DFT results

When trigonal Sn₈PtNi₇ (space group P3̄m1, trigonal) is calculated with SevenNet-0 (machine-learned potential), the mean atomic volume is 18.0 Å3/atom.

When tetragonal CuAgSeO₄ (space group I4̄, tetragonal) is calculated with rVV10, the heat of formation is -0.50 eV/atom.

We ran OFR2 on tetragonal Ca₄PS₂Cl (space group I4/mmm, tetragonal) and found that its mean atomic volume is 23.1 Å3/atom.

When rhombohedral AuNi₂Fe (space group R3̄m, rhombohedral) (ε_biax = +0.75% in the (0001) plane) is calculated with DFT-PBEsol, the DOS within ~0.2 eV of E_F is 0.938 states/eV per atom, the average band velocity magnitude at E_F is 3.526 10⁵ m/s, the spin polarisation in the vicinity of the Fermi level is -64.28 %, the largest local spin magnetic moment μ_spin is 2.721 Bohr magnetons, the strain energy per atom is 1.288 meV atom⁻¹ and the average in-plane stress (tensile positive) is 2.096 GPa.

We ran DFT-r2SCAN on orthorhombic Zn₂AsN₃ (space group Cmc2₁, orthorhombic) and found that its conduction-band effective mass is 0.20 mₑ.

When orthorhombic CuAgRh₄ (space group Amm2, orthorhombic) (keeping the Co₄AgCu lattice) is calculated with SOGGA, the DOS within ~0.2 eV of E_F is 1.435 states/eV per atom.

We ran M06-2X on orthorhombic ZrSeTe (space group I2₁2₁2₁, orthorhombic) and found that its calculated bandgap energy is 3.77 eV.

When Sr2Mo2CP2 (space group C2/m) (+1% biaxial strain in the (100) plane) is calculated with DFT-PBEsol, the DOS within ~0.2 eV of E_F is 0.670 states/eV per atom, the strain energy per atom is 1.365 meV atom⁻¹ and the average in-plane stress (tensile positive) is 1.173 GPa.

When trigonal CoRh₅ (space group P3̄m1, trigonal) is calculated with vdW-DF-cx, the DOS within ~0.2 eV of E_F is 1.288 states/eV per atom, the spin polarisation in the vicinity of the Fermi level is -6.12 % and the largest local spin magnetic moment μ_spin is 1.615 Bohr magnetons.

We ran DFT-r2SCAN on cubic CdNi₇ (space group Fm3̄m, cubic) and found that its DOS within ~0.2 eV of E_F is 1.035 states/eV per atom, its spin polarisation in the vicinity of the Fermi level is -71.00 % and its largest local spin magnetic moment μ_spin is 0.764 Bohr magnetons.

When Al2PbZrO6 (space group R3) (R3 order with 50% unlike pairs) is calculated with DFT-r2SCAN, the calculated bandgap energy is 2.55 eV.

We ran HSEsol on tetragonal Cu₂KCsC₄ (space group P4/mmm, tetragonal) (ε_biax = +1% in the (001) plane) and found that its calculated smallest direct gap is 3.076 eV.

When monoclinic VTiCdO₄ (space group Cm, monoclinic) is calculated with WC, the DOS within ~0.2 eV of E_F is 0.359 states/eV per atom, the spin polarisation in the vicinity of the Fermi level is 41.98 % and the largest local spin magnetic moment μ_spin is 2.097 Bohr magnetons.

When orthorhombic Al₆N₃P₂As (space group Pmm2, orthorhombic) (at 4 gigapascals) is calculated with DFT-r2SCAN, the lattice constant a is 3.080 Å, the cell length b is 4.696 Å, the c-axis length is 9.977 Å, the mass density is 3.921 g cm⁻³, the average nearest-neighbor distance is 2.126 Å and the min. Al–1NN distance is 1.956 Å.

We ran mTASK on orthorhombic Si₂CSn (space group Ama2, orthorhombic) and found that its DOS within ~0.2 eV of E_F is 0.269 states/eV per atom.

When tetragonal urea (CH₄N₂O) is calculated with HSE06+D3, the calculated smallest direct gap is 6.692 eV and the hole effective mass m_h* harmonically averaged over directions is 4.707 mₑ. Experiment gives it an optical gap of 6.18 eV (optical data).

We ran vdW-DF-cx on orthorhombic sodium disulfide (space group Cmce, orthorhombic) ([100]–[010] shear strain: +0.75%) and found that its hole effective mass m_h* harmonically averaged over directions is 1.546 mₑ.

We ran DFT-r2SCAN on Zr4PSe5 (space group C2/m) (+2.4% biaxial strain in the (001) plane, other dimensions held) (remark: doubtful) and found that its DOS within ~0.2 eV of E_F is 0.365 states/eV per atom.

When monoclinic C₂As₂F₁₂N₂Te₄ (space group P2₁/c, monoclinic) (at 4 gigapascals) is calculated with HSE06+D3(BJ), the calculated smallest direct gap is 1.924 eV.

We ran RPA@r2SCAN on tetragonal PdNb₂ (space group P4/nmm, tetragonal) and found that its heat of formation is -0.24 eV/atom.

When tetragonal Ir₂BaB₂ (space group I4/mmm, tetragonal) is calculated with DFT (LDA), the DOS within ~0.2 eV of E_F is 0.241 states/eV per atom.

We ran HISS on LaErAg2Si2 (space group P-3m1) and found that its calculated bandgap energy is 0.00 eV.

When trigonal Sn₆SSeTe₄ (space group P3̄m1, trigonal) is calculated with MACE-MPA-0 (machine-learned potential), the compression modulus is 41 GPa.

We ran CHGNet 0.3.0 (machine-learned potential) on AuCu (space group Pm-3m) and found that its elastic stiffness c11 is 136.6 GPa, its elastic stiffness c12 is 138.9 GPa and its elastic stiffness c44 is 33.12 GPa.